NH4H2PO4 (P212121): calculated and measured properties

Volume: calculated: r2SCAN+rVV10 9.64 Å³/atom | measured: 8.85 Å³/atom (diffraction)